With r²SCAN, we obtain for Li6AsF3 [P4/nmm] a formation energy of -2.11 eV atom⁻¹.
With r²SCAN, we obtain for LiYbAs [P6_3/mmc] a formation energy of -1.17 eV atom⁻¹.
With r²SCAN, we obtain for Li3Be2B [R-3m] (no spin) a formation energy of -0.01 eV atom⁻¹.
Calculations on Cs4IrO4 [C2/m] with r2SCAN+rVV10 yield a formation energy of -1.40 eV atom⁻¹.
With r²SCAN, we obtain for L12 LuGa3 a formation energy of -0.50 eV atom⁻¹. When it is measured, the formation enthalpy is -209 kJ/mol, or -0.541 eV/atom (high-temperature direct synthesis calorimetry).
Calculations on Cs2Pb2O3 [I2_13] with r²SCAN yield a formation energy of -1.39 eV atom⁻¹.
With r2SCAN+U+rVV10, we obtain for vanadium tetrabromide [P-43m] a formation energy of -0.76 eV atom⁻¹.
Calculations on Cr2O3 [P212121] with r2SCAN+U yield a formation energy of -2.21 eV atom⁻¹. Measurements on Cr2O3 (trigonal, R-3c) find a formation enthalpy of -1140 kJ/mol, or -2.363 eV/atom (298 K).
Calculations on Tl2TiS3 [P2_1/m] with r2SCAN+rVV10 yield a formation energy of -1.00 eV atom⁻¹.
With GGA-PBE, we obtain for La5Ru2Tl [I4/mcm] a formation energy of -0.32 eV atom⁻¹.
With r²SCAN, we obtain for rubidium indium molybdate [P-3] a formation energy of -2.14 eV atom⁻¹.
Calculations on LaPt2Al3 [Cmcm] with r²SCAN yield a formation energy of -1.03 eV atom⁻¹.
With r2SCAN+U, we obtain for K2MgGeO4 [I-4] a formation energy of -2.27 eV atom⁻¹.
With r²SCAN, we obtain for Li2SrO2 [P-3m1] a formation energy of -2.31 eV atom⁻¹.
With r²SCAN, we obtain for NaSr2OsTc2O9 [C2/m] a formation energy of -2.09 eV atom⁻¹.
With r2SCAN+rVV10, we obtain for BaUO3Br [I4mm] a formation energy of -3.12 eV atom⁻¹.